When Bi2ZnHf6 (#189) is calculated with HSEsol, the density of states within about 0.2 eV of the Fermi energy is 0.327 states/eV per atom. When arsenic selenide (#12) (external pressure of 3 GPa) is calculated with r2SCAN+D3(BJ), the theoretical band gap Eg is 0.57 eV. Experimentally, As2Se3 (amorphous) at ambient pressure has an optical gap of 1.75 eV (approximate). When ZnMgHg2Se4 (#39) is calculated with r2SCAN, the volume is 26.9 A^3/atom. We ran PBEsol on GaCuNi2 (#123) and found that its E_f is -0.30 eV/atom. When Al2La6NO (#225) is calculated with PBEsol+D3(BJ) (remark: doubtful), the density of states within about 0.2 eV of the Fermi energy is 0.462 states/eV per atom. When NiSrGe2 (#63) ((010)-plane biaxial strain: -1.2%) is calculated with r2SCAN, the volume is 19.5 A^3/atom. When Ga3Ru8V4Si (#47) (-2% uniaxial deformation along [010]) is calculated with PET-OMat-S (machine-learned potential), the volume is 13.4 A^3/atom. We ran MACE-MPA-0+D3(BJ) (machine-learned potential) on CdHgZn2Te4 (Amm2) (Cm order with 46% unlike pairs) and found that its E_f is -0.29 eV/atom. When alpha-Zn2V2O7 (C2/c) (on the lattice of Ni2V2O7) is calculated with r2SCAN, the hole effective mass (harmonic mean over directions) is 2.034 m0. We ran r2SCAN on Cu2CeSi2 (#139) and found that its volume is 16.1 A^3/atom. Measurements on it find a volume of 16.59 Å³/atom (198 K, diffraction). We ran MS0 on C4H10F4GeS2 (#14) (external pressure of 3 GPa) (remark: doubtful) and found that its CBM effective mass is 2.80 m0. When MoGe (#62) is calculated with PBEsol, the volume is 15.8 A^3/atom.